At the HSE06@PBE level, a (0 1 0) slab of CsInTe3 (No. 14) (6.6 Å film) shows a computed E_g^dir of 2.503 eV.
At the MACE-MPA-0+D3(BJ) (machine-learned potential) level, a sheet of MoS3Se3W2 (No. 8) (1 layer) shows a cleavage energy of 0.5 J m-2.
At the GFN1-xTB (tight binding) level, AlAs3GaIn (No. 1) shows a bulk modulus B of 40 GPa.
According to rev-vdW-DF2, 2H-tantalum diselenide (remark: doubtful) has a density of electronic states g(E) within roughly 0.4 eV on either side of the Fermi level of 0.658 states/eV per atom.
According to GGA-PBEsol, a (0 1 0) slab of As4HfMo (No. 8) (6.7 Å film) has a surface energy per unit area of 1.6 J m-2.
At the LDA level, In3O6Sc (No. 146) shows a lattice parameter a of 5.417 Å and a unit-cell parameter c of 14.36 Å.
At the optB88-vdW level, a neutral N vacancy (next to 3 Ti and 3 Zr) in ZrTiN2 (R-3m) (32-atom cell, from the pure elements) (remark: doubtful: it includes the strain energy of another functional's geometry) shows a defect formation enthalpy ΔH_f of 3.4 eV.
According to GGA-PBEsol, Fe4Ni (No. 69) has a density of electronic states g(E) within roughly 0.4 eV on either side of the Fermi level of 1.046 states/eV per atom, a spin polarization near E_F of -0.74 % and a highest spin magnetic moment among all atomic sites of 2.323 μB.
At the SevenNet-l3i5 (machine-learned potential) level, a bismuth-for-tantalum substitution (next to 6 C) in CMoNTa (No. 156) (1 in 8) shows an energy of substitution of 5.6 eV.
According to PET-OMAD-S (machine-learned potential), InGaAlN3 (P3m1) has an atomic volume of 12 Å³ per atom.
At the LDA level, Sr3CrN3 (P63/m) shows a density of electronic states g(E) within roughly 0.4 eV on either side of the Fermi level of 0.377 states/eV per atom.
According to HSE, a (0 0 1) slab of diamond-cubic germanium (18.7 Å film, hydrogen-capped) has an electron affinity (EA) of 3.6 eV.
At the PET-MAD-S 1.6 (machine-learned potential) level, a neutral tin vacancy (next to 4 Sn) in ordered Si0.5Sn0.5 (No. 156) (24-atom cell, Si-rich) shows a defect formation enthalpy ΔH_f of 1.0 eV.
According to GGA-PBE, the (11-20) surface of HgZnTe2 (P3m1) (6.8 Å film) has an electron affinity (EA) of 3.9 eV.
At the r²SCAN level, ordered ZnSn0.5Si0.5N2 (No. 7) shows a computed VBM–CBM gap of 2.0 eV.
At the HSE06@PBE level, a (110) film of zinc telluride (about 9 Å thick, with Se for the outermost Te) shows a computed E_g^dir of 2.072 eV.
According to r²SCAN, a (11-20) slab of AlB2-type lutetium diboride (8.0 Å film) (remark: doubtful) has a density of electronic states g(E) within roughly 0.2 eV on either side of the Fermi level of 0.341 states/eV per atom.
At the HSE06@PBE level, a neutral Se vacancy (next to 2 Bi and 1 Sb) in a sheet of BiSbSe3 (20-atom cell) shows a VBM depth below vacuum of 5.2 eV.
At the GGA-PBE level, Cs2HgO2 (No. 139) shows an atomic volume of 30 Å³ per atom. Experimentally, it has a volume of 27.46 Å³/atom (diffraction).
According to mBJ, a neutral nitrogen vacancy (site 1 of 2) in β-silicon nitride (28-atom cell) has a highest spin magnetic moment among all atomic sites of 0.112 μB.
At the MACE-MPA-0 (machine-learned potential) level, a neutral Mg vacancy (site 2 of 4) in Mg4SSe3 (R3m) (32-atom cell, from the pure elements) shows a defect formation enthalpy ΔH_f of 4.2 eV.
According to r²SCAN, CuNiRh4S8 (F-43m) (remark: doubtful: it includes the strain energy of another functional's geometry) has a formation energy of -0.6 eV/atom.
According to LAK, the (010) surface of MgCd2SeTe2 (Cm) (11.2 Å film) has an electron affinity (EA) of 3.6 eV.
According to SevenNet-0 (machine-learned potential), HfNi3 (No. 194) has a formation energy of -0.5 eV/atom.